DFT results

EuOBr in P4/nmm
functional: r2SCAN+D3(BJ)
net spin moment: 2.0 Bohr magnetons per atom

As2 Cu1 In3 Se2 in P-4m2
functional: r2SCAN meta-GGA
bulk modulus B: 58 GPa

KBi2NbO6 in R3
functional: HSE06 hybrid DFT
remark: doubtful
m_e*: 0.97 m₀

CdHgSSe in Ima2
functional: Stillinger-Weber (force field)
VRH shear modulus G: 28.10 GPa
Hill-averaged Young's modulus: 72.63 GPa
Γ-point frequency of the computational cell's topmost phonon branch: 356.9 1/cm
ΔE vs. Pmm2 order: 0.144 meV per atom
polycrystalline Poisson's ratio ν (Hill average): 0.292
polycrystalline longitudinal sound velocity: 3.790 km s⁻¹

C3 Si7 in Cm, +0.8% (001) biaxial strain
functional: MEAM (force field)
ΔE vs. the undeformed cell: 1.414 meV per atom
⟨σ_∥⟩ (tension positive): 1.987 GPa

Cd4 Mg1 S4 Te1 in I-4m2
functional: MACE-MPA-0 (machine-learned potential)
VRH shear modulus G: 14.71 GPa
Hill-averaged Young's modulus: 40.02 GPa
C11: 71.50 GPa
C12: 28.88 GPa
C13: 42.83 GPa
C33: 58.21 GPa

Pb2MoWO8 in I-4
functional: DFT (PBEsol)
harmonic mean of the directional hole effective masses: 1.360 m₀

Al1 Co1 Ru1 W1 in Pmmm
functional: HSEsol
calculated band gap E_g: 0.0 eV

Pt1 Se2 Te2 Zr1 in P-3m1
functional: DFT-LDA
density of electronic states g(E) within roughly 0.2 eV on either side of the Fermi level: 0.245 states/eV per atom

Ba1 In3 Mg1 in I-4m2, under an applied pressure of 3 GPa
functional: HSEsol
calculated band gap E_g: 0.0 eV

O8 Ti1 Zr3 in P-43m, -2.4% (001) biaxial strain
functional: HSE06 hybrid DFT
calculated band gap E_g: 5.2 eV

C2 Cl4 N3 P1 in Cmcm, under an applied pressure of 0.5 GPa
functional: DFT-LDA
harmonic mean of the directional hole effective masses: 1.242 m₀

Ruddlesden-Popper K3Zn2F7
functional: r2SCAN meta-GGA
V/N: 14 Å^3/atom
measured: volume = 14.54 Å³/atom (diffraction)

Cr1 N4 Ti1 W2 in P3m1, -3.6% biaxial (0001) strain at constant perpendicular cell length
functional: r2SCAN meta-GGA
nearest-neighbor distance averaged over all atoms: 2.079 Å
smallest first-neighbour distance of chromium: 1.986 Å
distance from Cr to its farthest first-shell neighbor: 2.061 Å

B2 WMo, +1% (001) biaxial strain
functional: DFT (PBEsol)
V/N: 16 Å^3/atom

Mg3 Ni4 Sr2 Zn3 in Cmmm
functional: HSE06 hybrid DFT
remark: doubtful: it includes the strain energy of another functional's geometry
enthalpy of formation: -0.1 eV per atom

Na1 O6 Pb1 Ti2 in C2/c
functional: MACE-MPA-0 (machine-learned potential)
lowest optical phonon frequency at Γ (imaginary shown as negative): -190.2 1/cm

Al3 Co1 Ni2 in P3m1
functional: HSE06 hybrid DFT
density of electronic states g(E) within roughly 0.2 eV on either side of the Fermi level: 0.296 states/eV per atom
spin polarization near the Fermi level: -9.53 %
maximum local spin moment: 2.001 μB

Tl1 Zr5 in Cmmm
functional: PET-OMAD-S (machine-learned potential)
V/N: 22 Å^3/atom

Br4 K2 Mn1 in I4/mmm
functional: DFT (PBEsol)
remark: not the ground state
lowest optical phonon frequency at Γ (imaginary shown as negative): 24.83 1/cm

K2PdTe2 in Cmc21
functional: MACE-MPA-0 (machine-learned potential)
enthalpy of formation: -0.8 eV per atom

Au2 V1 in Cmcm, +3.6% (010) biaxial strain
functional: HSE06 hybrid DFT
calculated band gap E_g: 0.0 eV

Ge1 N2 Ti3 in P63/mmc
functional: DFT (PBEsol)
V/N: 11 Å^3/atom

φ-AgIn2 in I4/mcm
functional: revTPSS
remark: doubtful: it includes the strain energy of another functional's geometry
enthalpy of formation: 0.0 eV per atom